Formula; Symmetry; System; Method; Remark; Result; observed
Sr₂Au₃Sb₃O₈; R32, #155; -; WC; doubtful: it includes the strain energy of another functional's geometry; enthalpy of formation -1.12 eV/atom; -
Pb₄Si₃C; P3m1, #156; -; DFT-PBEsol; -; theoretical band-gap energy 0.00 eV; -
Ta₂WS₆; Cm, #8; -1% biaxial strain in the (001) plane; PBE+D3(BJ); -; "first-shell S bond distance (max.) 2.452 Å; lattice strain perpendicular to the (001) planes 0.260 %"; -
HfZrO4; P-4m2; +2.4% uniaxial strain along [001]; DFT-PBEsol; -; volume per atom 11.1 A^3/atom; -
Se; P3121; -; DFT (LDA); -; volume per atom 22.9 A^3/atom; volume 26.10 Å³/atom (diffraction)
Cs₂KSbI₆; Fm3̄m, #225; -; DFT-PBE; -; volume per atom 53.3 A^3/atom; -
Sc₂AlN₃; P3̄m1, #164; -; DFT-HSE06; -; theoretical band-gap energy 1.43 eV; -
CsBa2PI2; P-6m2; +2.25% shear strain between [0001] and [11-20]; PBE+D3; -; effective mass of electrons 0.32 m0; -
CaIn₂Si₂; P4mm, #99; +1% biaxial strain in the (001) plane; DFT-r2SCAN; -; "energy relative to the unstrained structure 1.735 meV/atom; mean in-plane stress σ_∥ (positive = tensile) 0.987 GPa"; -
4H diamond (C); -; -; DFT-r2SCAN; -; volume per atom 5.7 A^3/atom; C (Fd-3m): volume 5.67 Å³/atom (323 K, diffraction)
CeAu₄Si₂; Cmmm, #65; -1.5% biaxial strain in the (100) plane; SevenNet-l3i5 (machine-learned potential); -; "energy relative to the unstrained structure 2.936 meV/atom; mean in-plane stress σ_∥ (positive = tensile) -1.704 GPa"; -
ZrSe₂; P3̄m1, #164; -; DFT (LDA); doubtful: it includes the strain energy of another functional's geometry; enthalpy of formation -1.39 eV/atom; -
BaSrZr₂O₆; Amm2, #38; -; DFT (LDA); doubtful: the cells may differ in a second way, such as a distortion that only some of them made, so their differences needn't come from the stated change; theoretical band-gap energy 3.20 eV; -
BaMgPCl; P4/nmm, #129; -; DFT-PBEsol; -; average DOS within approximately ±0.2 eV of the Fermi level 0.144 states/eV per atom; -
PdNi; P3̄m1, #164; -3% biaxial strain in the (0001) plane; MACE-MPA-0 (machine-learned potential); -; "energy relative to the unstrained structure 28.25 meV/atom; mean in-plane stress σ_∥ (positive = tensile) -12.31 GPa"; -
Re₂AlB₂; Cmmm, #65; -; DFT-PBEsol; -; incompressibility 299 GPa; -